PET-OMat-S (machine-learned potential) run on YInSc2Ga2N6 (Cm) finished: B0 = 90 GPa
DFT-PBEsol run on Rb2LiIrI5Br (Cm) finished: me* = 0.80 m_e
DFT-r2SCAN run on Ba4Sr2Se3Te3 (P-1) finished: average distance from Sr to its 6 nearest neighbors = 3.319 angstrom
rigid-ion Morse (force field) run on ordered Mg0.5Zn0.5O (Pmmn), 4 GPa finished: atomic volume = 9.1 Å^3/atom
DFT-PBEsol run on Na2TiF6 (P-62m) finished: elastic stiffness c33 = 112.0 GPa, elastic stiffness c44 = 21.73 GPa, polycrystalline Poisson's ratio ν (Hill average) = 0.304, speed of sound (longitudinal, polycrystalline) = 5.213 km/s, shear sound speed (polycrystalline) = 2.767 km/s, θD from elastic constants = 420.3 K
DFT-PBEsol run on Mg2CdHgSe4 (Pm) finished: calculated Eg (direct) = 0.856 eV
DFT-r2SCAN run on ordered Pt2Ge0.5Si0.5 (P4mm) finished: c-axis resistivity–mean free path product = 45.40 10⁻¹⁶ Ω m²
DFT-HSE06 run on Zn2AlBiO6 (R3), -2% equibiaxial strain in (11-20) finished: calculated VBM–CBM gap = 2.49 eV
DFT-HSE06 run on YTiRuAg (P4mm), same cell size and shape as YScRuAg finished: electronic DOS in a window of about ±0.2 eV centered on the Fermi energy = 0.657 states/eV per atom, Fermi-surface average of vF = 3.348 10⁵ m/s
DFT-PBEsol run on LiHfPtAl (F-43m) finished: harmonic average of the effective mass of holes over crystal directions = 0.797 m_e, VRH shear modulus G = 85.02 GPa, Young's modulus (Voigt–Reuss–Hill average) = 214.2 GPa, elastic stiffness c11 = 219.9 GPa, elastic stiffness c12 = 112.9 GPa
DFT-PBEsol run on Ac2AsH2Br (P-3m1) finished: atomic volume = 22.0 Å^3/atom
BEEF-vdW run on Ba2PtAu (Amm2) finished: heat of formation = -0.83 eV per atom
DFT-PBEsol run on Ca2PdPt3 (R-3m) finished: electronic DOS in a window of about ±0.4 eV centered on the Fermi energy = 0.580 states/eV per atom, VRH shear modulus G = 61.10 GPa, Young's modulus (Voigt–Reuss–Hill average) = 160.2 GPa, frequency of the highest optical mode at Γ in the computed cell = 243.8 cm-1, polycrystalline Poisson's ratio ν (Hill average) = 0.311, speed of sound (longitudinal, polycrystalline) = 4.366 km/s
DFT-r2SCAN run on Hf2Zr2O (P-3m1) (remark: without LO-TO splitting) finished: highest Γ-point phonon frequency = 425 cm-1
BLYP run on Mg5PdGa (P4/mmm) finished: atomic volume = 21.2 Å^3/atom
DFT-r2SCAN run on LiO (P42/mnm), -1% equibiaxial strain in (001) finished: atomic volume = 9.4 Å^3/atom; vs measured: unstrained LiO (P63/mmc): volume = 8.37 Å³/atom (diffraction)
WC run on Na4BaSb2 (R-3m) finished: harmonic average of the effective mass of holes over crystal directions = 0.502 m_e
rMS-RPBEl run on Fr2Se2S (Cmc21) (remark: doubtful: it relaxed to a cell whose proportions differ from the given one's by over 8%) finished: heat of formation = -0.76 eV per atom
HSE06+BSE run on lime (CaO) finished: binding energy Eb of the lowest-energy direct exciton = 0.507 eV, optical gap (lowest bright exciton) = 5.123 eV, n(589 nm) with excitonic effects = 2.057; vs measured: refractive index = 1.833 (lime, rock-salt, at 656 nm)
r²SCAN+D3(BJ)-ATM run on Ca2TaN3 (C2/c) finished: harmonic average of the effective mass of holes over crystal directions = 0.554 m_e
rMS-RPBEl run on TaVN2 (Pmn21) finished: atomic volume = 12.0 Å^3/atom
DFT-PBEsol run on AuCd (Pnma) finished: heat of formation = -0.19 eV per atom; vs measured: AuCd (Pm-3m): formation enthalpy = -37.8 kJ/mol
PET-MAD-S 1.6 (machine-learned potential) run on Mg2HfZrPt4 (P4/mmm) finished: heat of formation = -1.05 eV per atom
N12-SX run on VInBiF6 (P3) finished: calculated VBM–CBM gap = 2.21 eV
Stillinger-Weber (force field) run on Zn4Cd2Te5Se (Cm) finished: VRH shear modulus G = 22.48 GPa, Young's modulus (Voigt–Reuss–Hill average) = 59.08 GPa, frequency of the highest optical mode at Γ in the computed cell = 292.1 cm-1, Cd6Te5Se–Zn6Te5Se mixing energy (Cm endmembers as reference) = 8.305 meV per atom, polycrystalline Poisson's ratio ν (Hill average) = 0.314, speed of sound (longitudinal, polycrystalline) = 3.807 km/s
PET-MAD-S 1.6 (machine-learned potential) run on Ga2At3 (I41/amd), -0.75% equibiaxial strain in (110) finished: lowest zone-center optical phonon frequency (negative if imaginary) = -37.55 cm-1
DFT-PBEsol run on MgSc2Sn (P4/mmm) finished: atomic volume = 21.6 Å^3/atom
SevenNet-0 (machine-learned potential) run on BeCdZn2O4 (R3m) (remark: doubtful: the cell is unstable against strain in DFT) finished: elastic stiffness c11 = 19.26 GPa, elastic stiffness c12 = 225.6 GPa, elastic stiffness c13 = 99.86 GPa, elastic stiffness c33 = 284.5 GPa, elastic stiffness c44 = 21.68 GPa
PET-OMAD-S+D3(BJ) (machine-learned potential) run on AlPS4 (I222) (remark: doubtful: it relaxed to a cell whose proportions differ from the given one's by over 8%) finished: heat of formation = -0.64 eV per atom
rVV10 run on RbHI2 (C2/c) finished: B0 = 10 GPa
TPSS run on Mo3W2Ru (P4/mmm) finished: heat of formation = 0.12 eV per atom
DFT-PBEsol run on FeRh3AlGa (I4/mmm) finished: B0 = 217 GPa